Q: What does r²SCAN+rVV10 give for TlAlCl₄ (I4₁/a, tetragonal)?
A: The E_form is -1.69 eV/atom.

Q: What does PBE+U give for NaV2F6 (C2/m)?
A: The calculated band gap Eg is 0.51 eV.

Q: What does DFT (PBE) give for Eu₂RuRhSi₂ (P4̄m2, tetragonal)?
A: The ρ_calc is 7.51 g/cm3, the formation energy with respect to competing phases is -17 meV atom⁻¹, the atomization energy per atom is 5.03 eV/atom and the total density of states (TDOS) at EF is 0.81 per eV per atom.

Task: estimate the r²SCAN+rVV10 result for RbNdS₂ (R3̄m, rhombohedral).
Answer: negative of the reaction energy for O₂ uptake 4.99 eV per molecule and first-step O₂ uptake by mass 10.9 %

Q: What does r2SCAN meta-GGA give for Ti3Ni3GaSi2 (P-62m)?
A: The volume is 13.2 Å^3/atom.

Experimentally, Fe2O3 (corundum, R-3c) has a smallest direct gap of 2.58 eV (photoelectrochemical spectral response).
Q: What does r²SCAN+U give for Fe₂O₃ (P3₁21, trigonal)?
A: The calculated minimum direct band gap is 3.08 eV.

Experimentally, Sr(OH)2(H2O) (Pmc21) has a formation enthalpy of -302.3 kcal/mol, or -1.639 eV/atom (298 K).
Task: estimate the RPBE result for Sr(OH)₂·H₂O (Pm, monoclinic) (compare: structure).
Answer: V0 (RPBE) 11.28 Å^3/atom and formation energy computed using the RPBE functional -1.401 eV/atom

Experimentally, Ba3AlAs3 (Cmce) has a density of 4.87 g/cm³ (orthorhombic, 200 K, from X-ray cell).
Task: estimate the r2SCAN meta-GGA result for Ba3AlAs3 (Cmce).
Answer: ρ_calc 4.78 g/cm3, formation energy with respect to competing phases -46 meV atom⁻¹ and atomization energy per atom 3.90 eV/atom

Task: estimate the the RPA on formation and cohesion (on PBEsol's orbitals) result for NbVSi (Pnma, orthorhombic).
Answer: E_f (RPA) -0.66 eV/atom

Q: What does r2SCAN meta-GGA give for NaBa₂LuO₂(O₂)₂ (C2, monoclinic)?
A: The E_form is -2.36 eV/atom.

Q: What does r²SCAN+rVV10 give for MgBi (R3̄m, rhombohedral)?
A: The bulk modulus B0 is 41 GPa.

Task: estimate the r2SCAN meta-GGA result for ThPa8Co6 (R-3).
Answer: volume 19.4 Å^3/atom

Task: estimate the r²SCAN linear response, Monte Carlo result for La₂MnN₃ (Immm, orthorhombic).
Answer: Néel point calculated by the linear-response method 298 K

Experimentally, TaCo2 (Fd-3m) has a volume of 12.59 Å³/atom (diffraction).
Q: What does DFT (PBE) give for cubic Laves phase TaCo₂ (nonmagnetic calculation)?
A: The volume is 12.7 Å^3/atom.

Measurements on Mg2C3 (Pnnm) find a formation enthalpy of 79.5 kJ/mol, or 0.165 eV/atom (298 K).
Task: estimate the r²SCAN+rVV10 result for Mg₂C₃ (Fdd2, orthorhombic).
Answer: E_form 0.14 eV/atom

Experimentally, Sb2O3 (phase not stated) has a cohesive energy of 4.0547 eV per atom (0 K). Experimentally, Sb2O3 (valentinite, Pccn) has a density of 5.7 g/cm³.
Q: What does DFT (PBE) give for Sb₂O₃ (Cmcm, orthorhombic)?
A: The ρ_calc is 3.37 g/cm3, the formation energy with respect to competing phases is 31 meV atom⁻¹ and the atomization energy per atom is 4.20 eV/atom.

Q: What does HSE06 hybrid DFT give for BeAlH₅ (P2₁, monoclinic)?
A: The calculated band gap Eg is 4.80 eV.

Q: What does r²SCAN+U give for GdCrO₃ (Imma, orthorhombic)?
A: The maximum magnetic moment on an individual atom is 6.85 μB, the volume magnetization μ0M is 0.00 T and the energy of the lowest non-ferromagnetic order relative to the ferromagnetic state is -26.7 meV per magnetic atom.

Task: estimate the r²SCAN+U result for HeCo₂F₆ (C2, monoclinic).
Answer: maximum magnetic moment on an individual atom 3.09 μB, volume magnetization μ0M 0.00 T and energy of the lowest non-ferromagnetic order relative to the ferromagnetic state -193 meV per magnetic atom

Q: What does DD-r²SCANH with spin-orbit coupling give for Rb₂PbCl₆ (Fm3̄m, cubic)?
A: The calculated band gap Eg is 3.64 eV.

Task: estimate the HSE06 hybrid DFT result for Au₂SiS₄ (P2/m, monoclinic).
Answer: calculated minimum direct band gap 1.72 eV

Task: estimate the r²SCAN+U result for NiVO₃ (C2, monoclinic).
Answer: E_form -1.94 eV/atom

Task: estimate the r2SCAN meta-GGA result for WC-type ZrS (nonmagnetic calculation).
Answer: E_form -1.86 eV/atom

Task: estimate the r2SCAN meta-GGA result for ScFe₂Ge₂ (I4/mmm, tetragonal).
Answer: volume 15.5 Å^3/atom